compound & symmetry & system & theory & remark & result & experiment \\
\hline
monoclinic ordered Ge$_{0.8}$Si$_{0.2}$ & No. 12 & - & SOGGA & - & calculated band gap E$_{g}$ 0.31 eV & Ge0.8Si0.2 (diamond, random alloy, Fd-3m): band gap = 0.85 eV (300 K) \\
tetragonal BiAgF$_{4}$ & No. 123 & - & DFT-PBEsol & - & Hill-averaged shear modulus G$_{H}$ 24.32 GPa; E$_{Hill}$ 66.28 GPa; elastic stiffness constant C$_{11}$ 137.9 GPa; elastic stiffness constant C$_{12}$ 69.98 GPa; elastic stiffness constant C$_{13}$ 53.86 GPa & - \\
cubic MnVRb$_{2}$F$_{6}$ & No. 225 & - & DFT-PBEsol & - & incompressibility 73 GPa & - \\
cubic Cu$_{2}$NiRh & No. 225 & - & WC & - & electronic density of states near the Fermi level (within about 0.2 eV) 1.427 states/eV per atom; average Fermi velocity 1.730 10⁵ m/s; spin polarization around the Fermi energy -62.65 %; largest local magnetic moment (spin contribution) 0.586 Bohr magnetons & - \\
tetragonal TlPO$_{4}$ & No. 82 & - & SevenNet-0 (machine-learned potential) & doubtful: it relaxed to a cell whose proportions differ from the given one's by over 8%; without LO-TO splitting & highest-frequency Γ mode without LO–TO splitting 881 1/cm & - \\
tetragonal ordered Hg$_{0.5}$Zn$_{0.5}$Te & No. 122 & 4.5 GPa & DFT-r2SCAN & without LO-TO splitting & highest-frequency Γ mode without LO–TO splitting 210 1/cm & - \\
tetragonal ordered SnS$_{0.5}$Se$_{0.5}$ & No. 141 & 2 GPa & DFT-PBEsol & doubtful: differences from other cells or methods may come from unequal k-meshes, smearings or other settings & lowest zone-center optical phonon frequency (negative if imaginary) 32.02 1/cm & - \\
Heusler Co2MnGa & Fm-3m & - & vdW-DF-cx & - & electronic density of states near the Fermi level (within about 0.2 eV) 0.584 states/eV per atom; average Fermi velocity 1.852 10⁵ m/s; spin polarization around the Fermi energy 73.30 %; largest local magnetic moment (spin contribution) 2.694 Bohr magnetons & ordered moment = 3 μB (L21, for Mn) \\